First-principles data

## CuAg3Cd2Ge2Se4Te4 (P1)
DFT-LDA results
remark: doubtful: it includes the strain energy of another functional's geometry
enthalpy of formation: -0.1 eV atom⁻¹

## Pb<sub>2</sub>HgMgS<sub>2</sub>Se<sub>2</sub> (No. 10)
WC results
remark: doubtful: it includes the strain energy of another functional's geometry
enthalpy of formation: -0.6 eV atom⁻¹

## Al<sub>6</sub>Cu<sub>3</sub>Ir (No. 156)
OFR2 results
remark: doubtful: it includes the strain energy of another functional's geometry
enthalpy of formation: -0.4 eV atom⁻¹

## orthorhombic TlO4Cl (Pnma)
r2SCAN meta-GGA results
enthalpy of formation: -0.3 eV atom⁻¹
experiment: formation enthalpy = -138 kJ/mol (orthorhombic, 298 K)

## Sb₂OSSe (C2/m, monoclinic), 2D slab, 1-layer
DFT-LDA results
remark: doubtful: it includes the strain energy of another functional's geometry
enthalpy of formation: -0.5 eV atom⁻¹

## Mn3Si (Pmmn)
PET-OMat-S (machine-learned potential) results
enthalpy of formation: -0.3 eV atom⁻¹
experiment: Mn3Si (Fm-3m): formation enthalpy = -137 kJ/mol (298 K)

## HfPtPdCu (I-4m2)
SOGGA results
remark: doubtful: it includes the strain energy of another functional's geometry
enthalpy of formation: -0.8 eV atom⁻¹

## CuPd<sub>2</sub>Ca<sub>2</sub> (No. 71)
HSE06 hybrid DFT results
remark: doubtful: it includes the strain energy of another functional's geometry
enthalpy of formation: -0.6 eV atom⁻¹

## AlHf<sub>3</sub>N (No. 63)
PET-OMAD-S (machine-learned potential) results
enthalpy of formation: -1.0 eV atom⁻¹

## SiTe (P-3m1)
HSE06 hybrid DFT results
remark: doubtful: it includes the strain energy of another functional's geometry
enthalpy of formation: 0.0 eV atom⁻¹

## Cu₂Sb₂SeSTe₂ (P2/m)
r²SCAN+D3(BJ) results
remark: doubtful: it includes the strain energy of another functional's geometry
enthalpy of formation: -0.1 eV atom⁻¹

## In<sub>3</sub>Pd<sub>2</sub> (No. 164)
r2SCAN meta-GGA results
enthalpy of formation: -0.6 eV atom⁻¹
experiment: formation enthalpy = -276.2 kJ/mol (powder, 320 K, liquid-tin solution calorimetry)

## CdSiPAs (No. 24)
HSE06 hybrid DFT results
enthalpy of formation: -0.2 eV atom⁻¹

## IrSnS4 (P2/m), sheet, 1 layer
rVV10 results
enthalpy of formation: -0.3 eV atom⁻¹

## Sn<sub>2</sub>Co<sub>4</sub>YGe<sub>4</sub> (No. 121)
BEEF-vdW results
remark: doubtful: it includes the strain energy of another functional's geometry
enthalpy of formation: -0.3 eV atom⁻¹

## Zn<sub>6</sub>Pd<sub>3</sub>La<sub>2</sub> (No. 189)
r²SCAN+SOC results
remark: doubtful: it includes the strain energy of another functional's geometry
enthalpy of formation: -0.5 eV atom⁻¹

## AgAuGe<sub>4</sub>P<sub>4</sub> (No. 13)
BEEF-vdW results
remark: doubtful: it includes the strain energy of another functional's geometry
enthalpy of formation: 0.2 eV atom⁻¹

## IrCoCu2Al6 (P3m1)
BLYP results
remark: doubtful: it includes the strain energy of another functional's geometry
enthalpy of formation: -0.5 eV atom⁻¹

## AuRh<sub>3</sub>Mn<sub>4</sub>Sb<sub>4</sub> (No. 215)
DFT (PBEsol) results
enthalpy of formation: -0.2 eV atom⁻¹

## RuGeSi (No. 129)
r²SCAN-L results
enthalpy of formation: -0.2 eV atom⁻¹

## Li<sub>8</sub>O<sub>2</sub>Br<sub>3</sub>Cl (No. 38)
HSE06 hybrid DFT results
enthalpy of formation: -1.8 eV atom⁻¹

## SrMg2Pt (Cmcm)
HSE06 hybrid DFT results
remark: doubtful: it includes the strain energy of another functional's geometry
enthalpy of formation: -0.7 eV atom⁻¹

## V6ZnHgN (I4/mmm)
r2SCAN meta-GGA results
enthalpy of formation: -0.3 eV atom⁻¹

## GaLa<sub>2</sub>Te (No. 166)
r2SCAN meta-GGA results
enthalpy of formation: -1.2 eV atom⁻¹

## HfCu<sub>2</sub>P<sub>2</sub> (No. 164)
PET-OMAD-S (machine-learned potential) results
enthalpy of formation: -0.7 eV atom⁻¹

## Pt<sub>2</sub>Hf<sub>3</sub>Sc (No. 26)
r²SCAN+SOC results
remark: doubtful: it includes the strain energy of another functional's geometry
enthalpy of formation: -0.9 eV atom⁻¹

## TiSe<sub>2</sub>O<sub>6</sub> (No. 14)
MACE-MPA-0 (machine-learned potential) results
enthalpy of formation: -1.7 eV atom⁻¹

## Sn<sub>4</sub>Rh (No. 142)
DFT (PBEsol) results
enthalpy of formation: -0.3 eV atom⁻¹

## MoTiSe<sub>4</sub> (No. 12), 2D form, 1 layer thick
rev-vdW-DF2 results
remark: doubtful: it includes the strain energy of another functional's geometry
enthalpy of formation: -0.7 eV atom⁻¹

## Fe6GaSi (P4/mmm)
DFT-LDA results
remark: doubtful: it includes the strain energy of another functional's geometry
enthalpy of formation: -0.3 eV atom⁻¹

## Ga<sub>2</sub>In<sub>4</sub>Te<sub>3</sub>Se<sub>3</sub> (No. 8)
PET-OMat-S+D3(BJ) (machine-learned potential) results
enthalpy of formation: -0.4 eV atom⁻¹

## Li<sub>7</sub>NaO<sub>8</sub> (No. 44)
MACE-MPA-0 (machine-learned potential) results
enthalpy of formation: -1.4 eV atom⁻¹